{"formula": "rhombohedral ordered In₀.₅Ga₀.₅AlO₃", "sg": "R3, #146", "xc": "SevenNet-l3i5+D3(BJ) (machine-learned potential)", "mean atomic volume [Å^3/atom]": 9.8}
{"formula": "trigonal Te", "sg": "P3121", "xc": "DFT-PBEsol", "mean atomic volume [Å^3/atom]": 32.0, "experimental value": "volume = 33.94 Å³/atom (diffraction)"}